Crystal, Symmetry, Case, lab value, Theory, Remark, Result
InZn2AgTe4, I-4, carriers: holes, -, hybrid DFT (HSE06), -, smallest principal hole effective mass (HSE06) 0.45 m₀; largest principal hole effective mass (HSE06) 0.46 m₀; assured HSE06 hole DOS effective mass 0.65 m₀; hole Fermi surface complexity factor (HSE06) 1.7; assured hole Fermi surface complexity factor (HSE06) 1.7; minimum vertical separation between the two highest valence bands near the VBM (HSE06) 0.01 eV
CoNdSi2, Cmcm, "(1 5 1) facet, treated as non-magnetic", -, DFT (r2SCAN), -, E_surf 1.59 J m-2
A15 CoV3, -, "(2 1 0) facet, treated as non-magnetic", -, DFT (r2SCAN), -, E_surf 3.23 J m-2
Zr5CuPb3, P63/mcm, -, -, DFT (r2SCAN), -, mass density 9.63 g/cm^3; energy relative to the most stable decomposition products -44 meV per atom; cohesive energy of the solid 4.92 eV per atom; electronic density of states at the Fermi level N(E_F) 0.68 per eV per atom
Ga2Co5Mn, I4/mmm, (1 0 0) facet, -, RPBE, -, E_ad of H using RPBE -0.55 eV; E_ad of S using RPBE -1.99 eV; difference in energy of adsorption (H minus S) at the GGA-RPBE level 1.45 eV
HfEr3N4, Cmmm, -, -, DFT (r2SCAN), -, G 160 GPa; tensile modulus 383 GPa
Bi12SnO20, I23, interstitial S, -, "the study of a defect (r²SCAN, against HSE06's band edges)", -, ΔE_f of the defect at midgap under optimal growth conditions for its formation 2.24 eV; interstitial formation energy at mid-gap (elemental reference) 1.30 eV
tetragonal TlInTe2, I4/mcm, -, -, r²SCAN+rVV10, -, G 16 GPa; tensile modulus 40 GPa
Mn2BaP2, I4/mmm, -, -, "r²SCAN, for its lowest face", -, γ_s 0.70 J m-2; ionisation potential (IP) of the facet 1.17 eV
ordered Cs0.5K0.5Te, P-62m, -, -, hybrid DFT (HSE06), -, calculated E_g 1.31 eV
Ga2MoTi3, P-3m1, (11-20) facet, -, DFT (r2SCAN), -, WF 4.53 eV
AgBaO2, Cmcm, -, -, DFT (r2SCAN), -, atomic volume 18.1 Å³/atom
Al24Sr16AsO48Se3, F-43m, -, -, hybrid DFT (HSE06), -, calculated E_g 0.00 eV
Mn2KN2, I4/mmm, (0 0 1) facet, -, DFT (r2SCAN), "on (001), next to K and N", "dissociative adsorption barrier of gas-phase H2 (r2SCAN) 0.133 eV; E_ads(dissociated H2, adjacent fragments, r2SCAN) 0.12 eV; r2SCAN saddle-point energy for H2 dissociation 0.13 eV"
InZnAsSe, R3m, Cu_i, -, "the study of a defect (r²SCAN+rVV10, against HSE06's band edges)", -, ΔE_f of the defect at midgap under optimal growth conditions for its formation 1.14 eV; interstitial formation energy at mid-gap (elemental reference) 1.14 eV
HoNaGeO4, Pnma, -, volume 13.85 Å³/atom (diffraction), "r²SCAN, at 300 K with vibrations", -, equilibrium volume at room temperature (r2SCAN + phonons) 13.81 Å³/atom